Simulation summary

According to MACE-MPA-0 (machine-learned potential), tetragonal Ag2KSbSe4 (space group I-42m, #121) (+0.5% (100) biaxial strain) has a volume per atom of 30.2 Å³/atom.
At the r2SCAN level, WAu3 (space group P63/mmc) shows a volume per atom of 17.0 Å³/atom.
According to PBEsol, rhombohedral ZnAgNiY (space group R3m, #160) has a volume per atom of 17.8 Å³/atom.
At the r2SCAN level, orthorhombic NiTa2 (space group Fmmm, #69) shows a volume per atom of 15.4 Å³/atom. Experimentally, NiTa2 (I4/mcm) has a volume of 15.69 Å³/atom (diffraction).
According to PBEsol, tetragonal CoCu2Ba2O2S2 (space group I4/mmm, #139) (12 GPa) has a volume per atom of 14.7 Å³/atom.
At the r2SCAN level, trigonal AlBNP (space group P3m1, #156) (20 GPa) shows a volume per atom of 10.4 Å³/atom.
According to MACE-MPA-0 (machine-learned potential), Zr2RuCo3 (space group R-3m) has a volume per atom of 14.6 Å³/atom.
According to HSE06, Al2B3P4As (space group R3m) has a volume per atom of 15.4 Å³/atom.